1. Ta2CrMn2Re [C2/m, #12]: PBEsol+DMFT largest paramagnetic-state d-shell local moment at long times 1.044 Bohr magnetons, instantaneous d-shell moment (maximum over sites) 2.246 Bohr magnetons, QP mass enhancement 1.687
2. ordered Ge0.125Si0.875 [Cm, #8]: HSE calculated band gap E_g 1.10 eV
3. Ba2Ag3Ga [Pmm2, #25]: HSE (remark: without LO-TO splitting) maximum zone-center phonon frequency (no LO-TO splitting) 154 cm⁻¹
4. K2CdThTe3S [Pm, #6]: GGA-PBEsol electron effective mass 0.56 m_0
5. Ir4Cu3 [R3]: HSE elastic stiffness c33 407.7 GPa, elastic stiffness c44 96.43 GPa, polycrystalline Poisson's ratio ν (Hill average) 0.316, longitudinal sound velocity v_l (polycrystalline) 4.869 km/s, isotropic aggregate V_S 2.525 km/s, Debye temperature from elastic constants 355.9 K
6. LuMo5 [P4/mmm], +0.5% uniaxial strain along [100]: HSE lowest zone-center optical phonon frequency (negative if imaginary) 59.15 cm⁻¹
7. Ca2Al2Se5 [Ima2, #46]: r²SCAN mean atomic volume 24.5 Å3/atom
8. BeCdZn2Se4 [Cm, #8]: PET-MAD-S 1.6 (machine-learned potential) lowest zone-center optical phonon frequency (negative if imaginary) 47.84 cm⁻¹
9. Ag2CuIn [F-43m, #216]: PBEsol+D3 electronic density of states near the Fermi level (within about 0.2 eV) 0.272 states/eV per atom, mean Fermi speed 13.03 10⁵ m/s
10. zinc blende boron monophosphide [F-43m, #216]: GGA-PBEsol mean atomic volume 11.5 Å3/atom [lab value: volume = 11.77 Å³/atom (diffraction)]
11. NiAs-type aluminum monophosphide [P63/mmc, #194], at 8 GPa: HSE mean atomic volume 15.0 Å3/atom
12. MgZnO2 [P-4m2], at 4.5 GPa: GGA-PBEsol mean atomic volume 11.5 Å3/atom
13. VAu4 [I4/mmm, #139]: MACE-MPA-0 (machine-learned potential) polycrystalline shear modulus in the Voigt-Reuss-Hill approximation 30.08 GPa, E_Hill 83.85 GPa, elastic stiffness c11 184.2 GPa, elastic stiffness c12 95.64 GPa, elastic stiffness c13 114.7 GPa, elastic stiffness c33 165.0 GPa
14. NbTiSi [I4/mmm]: HSE (remark: without LO-TO splitting) maximum zone-center phonon frequency (no LO-TO splitting) 418 cm⁻¹
15. MnZnSi [I4/mmm]: HSE12s calculated band gap E_g 0.00 eV
16. Ba2SnSbO6 [Fm-3m, #225]: GGA-PBEsol (remark: without LO-TO splitting) maximum zone-center phonon frequency (no LO-TO splitting) 512 cm⁻¹
17. α-elemental tin, -3% uniaxial deformation along [110]: r²SCAN mass density 5.646 g/cc, mean nearest-neighbour (NN) spacing 2.823 Å, minimum first-shell coordination distance d_min of Sn 2.823 Å, longest Sn bond length in the first coordination shell 2.840 Å, ⟨ε_⊥⟩ 0.802 % [lab value: unstrained Sn (gray tin, Fd-3m): density = 5.75 g/cm³]
18. HfSi5C6 [R3, #146]: rMS-RPBEl mean atomic volume 11.3 Å3/atom
19. Cr5MoSi2 [P-4m2]: MACE-MPA-0 (machine-learned potential) isotropic aggregate V_S 4.310 km/s, Debye temperature from elastic constants 624.8 K
20. Pb4ZnS3Se2 [I4mm, #107]: r²SCAN mass density 7.236 g/cc, mean nearest-neighbour (NN) spacing 2.660 Å, unit-cell edge length a 4.222 Å, unit-cell edge length c 29.57 Å, mean bond length between the Zn site and its 6 nearest neighbours 2.801 Å
21. CaTlO6Cl [P312, #149]: r2SCAN+D3(BJ)-ATM (remark: doubtful) hole effective mass (harmonic mean over directions) 4.688 m_0
22. ordered Ga0.75Al0.25As [Amm2, #38]: DD-RSH-CAM calculated E_g (direct) 1.655 eV [lab value: Ga0.75Al0.25As (alloy, F-43m): band gap = 1.81 eV (film, 300 K, direct, reflectivity)]
23. BeAg2PbSe4 [I-4, #82]: r²SCAN mean atomic volume 25.3 Å3/atom
24. ZrIrRhIn [I-4m2, #119]: r²SCAN mean atomic volume 17.0 Å3/atom